Calculated properties

[PBE] Cd2SnMgS4 [Pmm2, no. 25]: density = 3.524 g/cm³, mean distance to the nearest neighbour = 2.532 Å, lattice constant a = 4.147 Å, lattice constant b = 9.382 Å, lattice constant c = 6.009 Å, mean distance from the S site to its first shell of neighbours = 2.593 Å
[PBE] In2YAlN4 [Cm, no. 8]: density = 5.523 g/cm³, mean distance to the nearest neighbour = 2.056 Å, lattice constant a = 12.71 Å, lattice constant b = 3.515 Å, lattice constant c = 6.180 Å, β of the conventional cell = 119.0 °
[PBEsol] ScP (scandium phosphide) [P63/mmc, no. 194]: density = 3.419 g/cm³, mean distance to the nearest neighbour = 2.629 Å, lattice constant a = 3.695 Å, lattice constant c = 12.48 Å, mean distance from the Sc site to its 6 nearest neighbours = 2.643 Å; vs measured: ScP (Fm-3m): density = 3.28 g/cm³ (X-ray)
[r²SCAN] SrPt2BiP [I4mm]: density = 10.71 g/cm³, mean distance to the nearest neighbour = 2.666 Å, lattice constant a = 4.532 Å, lattice constant c = 10.83 Å, mean distance from the Pt site to its 2 nearest neighbours = 2.407 Å
[PBEsol] VNb2N3 [P-6m2, no. 187]: density = 7.772 g/cm³, mean distance to the nearest neighbour = 2.149 Å, lattice constant a = 2.873 Å, lattice constant c = 8.334 Å, mean distance from the Nb site to its 6 nearest neighbours = 2.194 Å
[r²SCAN] Ta2Rh [I4/mcm, no. 140]: density = 15.11 g/cm³, mean distance to the nearest neighbour = 2.663 Å, lattice constant a = 6.283 Å, lattice constant c = 5.176 Å, mean distance from the Ta site to its 15 nearest neighbours = 3.077 Å
[PBEsol] RuNiSi4 [R-3m, no. 166]: density = 5.416 g/cm³, mean distance to the nearest neighbour = 2.352 Å, lattice constant a = 3.862 Å, lattice constant c = 19.38 Å, mean distance from the Ni site to its 8 nearest neighbours = 2.354 Å
[PBE] Mg8Se2Te3S3 [Pm, no. 6]: density = 3.092 g/cm³, mean distance to the nearest neighbour = 2.569 Å, lattice constant a = 7.416 Å, lattice constant b = 4.300 Å, lattice constant c = 14.24 Å, β of the conventional cell = 100.5 °
[r²SCAN] Pb2ZrSnO6 [Amm2]: density = 8.385 g/cm³, mean distance to the nearest neighbour = 2.105 Å
[PBE] RuPdSi4 [P4/mmm, no. 123]: density = 5.633 g/cm³, mean distance to the nearest neighbour = 2.462 Å, lattice constant a = 4.047 Å, lattice constant c = 5.758 Å, mean distance from the Pd site to its 8 nearest neighbours = 2.516 Å
[PBE] ordered Si0.5Sn0.5 [Fm-3m, no. 225]: density = 5.398 g/cm³, mean distance to the nearest neighbour = 2.826 Å, lattice constant a = 5.653 Å, shortest distance from Sn to another atom = 2.826 Å
[r²SCAN] KBiHf2S6 [P4/mmm, no. 123]: density = 5.481 g/cm³, mean distance to the nearest neighbour = 2.647 Å, lattice constant a = 4.984 Å, lattice constant c = 9.723 Å, mean distance from the S site to its 2 nearest neighbours = 2.488 Å
[PBEsol] α-germanium monosulfide: density = 4.442 g/cm³, mean distance to the nearest neighbour = 2.444 Å, lattice constant a = 10.32 Å, lattice constant b = 3.670 Å, lattice constant c = 4.131 Å, mean distance from the S site to its 6 nearest neighbours = 2.801 Å; vs measured: density = 4.2 g/cm³ (orthorhombic, B16 type), a = 10.44, b = 3.65, c = 4.3 Å (diffraction, on the paper's own axes)
[PBEsol] Ag3Cu2AuSn2 [R3m, no. 160]: density = 10.81 g/cm³, mean distance to the nearest neighbour = 2.787 Å, lattice constant a = 4.585 Å, lattice constant c = 22.41 Å, mean distance from the Au site to its 8 nearest neighbours = 2.796 Å
[PBE] TaNbP2 [Pmm2]: density = 8.729 g/cm³, mean distance to the nearest neighbour = 2.542 Å, lattice constant a = 3.325 Å, lattice constant b = 3.336 Å, lattice constant c = 5.759 Å, mean distance from the P site to its 6 nearest neighbours = 2.543 Å
[rev-vdW-DF2] Re4S2SeTe5 [Pm]: density = 9.389 g/cm³, mean distance to the nearest neighbour = 2.531 Å, lattice constant a = 6.146 Å, lattice constant b = 3.241 Å, lattice constant c = 13.55 Å, β of the conventional cell = 90.47 °
[PBE] beta-zinc diphosphate: density = 4.099 g/cm³, mean distance to the nearest neighbour = 1.634 Å, lattice constant a = 6.686 Å, lattice constant b = 8.379 Å, lattice constant c = 4.570 Å, β of the conventional cell = 105.4 °; vs measured: Zn2P2O7 (α, C2/c): density = 4.13 g/cm³ (single crystal, X-ray density, X-ray diffraction)
[PBEsol] ordered SnS0.5Se0.5 [R-3m, no. 166]: density = 5.808 g/cm³, mean distance to the nearest neighbour = 2.900 Å, lattice constant a = 4.133 Å, lattice constant c = 20.20 Å, mean distance from the Sn site to its 6 nearest neighbours = 2.921 Å
[PBEsol] PtZnGe2 [Pnnm, no. 58]: density = 9.917 g/cm³, mean distance to the nearest neighbour = 2.554 Å, lattice constant a = 5.046 Å, lattice constant b = 6.501 Å, lattice constant c = 4.142 Å, mean distance from the Zn site to its 8 nearest neighbours = 2.585 Å
[r²SCAN] In2AlBAs4 [Cm, no. 8]: density = 5.125 g/cm³, mean distance to the nearest neighbour = 2.327 Å, lattice constant a = 14.73 Å, lattice constant b = 3.977 Å, lattice constant c = 6.995 Å, β of the conventional cell = 116.2 °
[rev-vdW-DF2] Sn3SSe5 [P3m1, no. 156]: density = 5.617 g/cm³, mean distance to the nearest neighbour = 2.716 Å, lattice constant a = 3.836 Å, lattice constant c = 18.17 Å, mean distance from the Sn site to its 6 nearest neighbours = 2.721 Å
[PBE] Hf4Co7Ge6 [Im-3m, no. 229], (001) plane strained biaxially by -4.5%: density = 11.36 g/cm³, mean distance to the nearest neighbour = 2.428 Å, shortest distance from Ge to its first shell of neighbours = 2.333 Å, longest distance from Ge to its first shell of neighbours = 2.613 Å, strain normal to the (001) plane = 3.969 %
[PBEsol] PbTiO2Se [Pmm2, no. 25]: density = 6.951 g/cm³, mean distance to the nearest neighbour = 2.151 Å, lattice constant a = 3.696 Å, lattice constant b = 5.048 Å, lattice constant c = 4.687 Å, mean distance from the Se site to its 2 nearest neighbours = 2.569 Å
[PBEsol] FeMo2 [P-3m1, no. 164], ordering with P-3m1 symmetry, 42% of pairs unlike: density = 9.802 g/cm³, mean distance to the nearest neighbour = 2.596 Å, lattice constant a = 4.278 Å, lattice constant c = 5.297 Å
[PBE] MgSnP2 [Ima2, no. 46]: density = 3.860 g/cm³, mean distance to the nearest neighbour = 2.621 Å, lattice constant a = 5.247 Å, lattice constant b = 8.627 Å, lattice constant c = 7.792 Å, mean distance from the P site to its first shell of neighbours = 2.998 Å
[r²SCAN] NaAsF6 (sodium hexafluoroarsenate) [R-3, no. 148]: density = 3.602 g/cm³, mean distance to the nearest neighbour = 1.856 Å, lattice constant a = 7.155 Å, lattice constant c = 6.610 Å, mean distance from the Na site to its 12 nearest neighbours = 2.718 Å
[PBEsol] AsIn3O6 [R3, no. 146]: density = 6.723 g/cm³, mean distance to the nearest neighbour = 2.137 Å, lattice constant a = 5.515 Å, lattice constant c = 14.50 Å, mean distance from the As site to its 6 nearest neighbours = 2.162 Å
[LDA] PdSi (palladium monosilicide) [Pmmn, no. 59]: density = 8.155 g/cm³, mean distance to the nearest neighbour = 2.479 Å, lattice constant a = 2.894 Å, lattice constant b = 4.505 Å, lattice constant c = 4.201 Å, mean distance from the Pd site to its 7 nearest neighbours = 2.580 Å; vs measured: PdSi (Pnma): density = 7.69 g/cm³
[r²SCAN] Nb2CN [Imma]: density = 7.963 g/cm³, mean distance to the nearest neighbour = 2.187 Å, lattice constant a = 6.305 Å, lattice constant b = 8.912 Å, lattice constant c = 6.289 Å
[PBE] hcp aluminum [P63/mmc, no. 194]: density = 2.692 g/cm³, mean distance to the nearest neighbour = 2.838 Å, lattice constant a = 2.838 Å, lattice constant c = 4.772 Å, mean distance from the Al site to its 12 nearest neighbours = 2.866 Å; vs measured: Al (Fm-3m): density = 2.699 g/cm³ (99.996% Al)
[r²SCAN] BaSr2Zr3O9 [P4/mmm, no. 123]: density = 5.578 g/cm³, mean distance to the nearest neighbour = 2.249 Å, lattice constant a = 4.169 Å, lattice constant c = 12.51 Å, mean distance from the Zr site to its 6 nearest neighbours = 2.085 Å
[PBE] ordered Sn0.2Si0.8 [Imma, no. 74]: density = 3.315 g/cm³, mean distance to the nearest neighbour = 2.433 Å, lattice constant a = 4.019 Å, lattice constant b = 4.021 Å, lattice constant c = 28.64 Å, mean distance from the Sn site to its 4 nearest neighbours = 2.574 Å